Computed values

As measured, Ag1 Ga1 Se2 (I-42d) has a band gap of 1.7 eV (optical absorption edge). With HSE03, we obtain for Ag1 Ga1 Se2 (#166) a calculated band-gap energy of 0.65 eV.